Computed values

Q: What does DFT-LDA give for Sn4Ir [P4/nbm, No. 125]?
A: The computed VBM–CBM gap is 0.0 eV.
Experimentally, Sn4Ir (I41/acd) has a band gap of 0 eV (a metal, no gap).

Task: estimate the MS-B86bl result for the (110) surface of VPd2Au2 [I4/mmm] (3.9 Å film) (remark: doubtful: it includes the strain energy of another functional's geometry).
Answer: surface formation energy 1.6 J m-2

Q: What does HSE give for In_{Ge} in PdHf2Ge2 [P4/mbm, No. 127] (on 1 of 12 sublattice sites)?
A: The electronic density of states near the Fermi level (within about 0.4 eV) is 0.306 states/eV per atom.

Task: estimate the r2SCAN+SOC result for Y_{Hf} in ZrHfAsP [P-3m1, No. 164] (on 1 of 8 sublattice sites).
Answer: electronic density of states near the Fermi level (within about 0.4 eV) 0.281 states/eV per atom

Task: estimate the HSE result for the (010) CuBSSe surface [Cc, No. 9] (slab thickness = 14.4 Å).
Answer: conduction band minimum below the vacuum level 3.6 eV

Q: What does DFT-LDA give for Zn3RhCa2 [R-3m, No. 166]?
A: The electronic density of states near the Fermi level (within about 0.4 eV) is 0.601 states/eV per atom.

Q: What does r²SCAN give for the (110) Cu3Pd2Y2 surface [C2/m, No. 12] (slab thickness = 7.7 Å)?
A: The vacuum work function is 3.2 eV.

Q: What does HISS give for a neutral Mo-on-Se antisite (site 1 of 2) in Mo2SSe2Te [P-6m2] (36-atom cell) (remark: doubtful: the run may have ended in a false, metastable or unconverged electronic or spin state)?
A: The computed E_gap (HOMO-LUMO) is 0.000 eV, the total spin moment ms of the cell is 0.500 Bohr magnetons and the largest single-site spin moment (m_max) is 0.261 Bohr magnetons.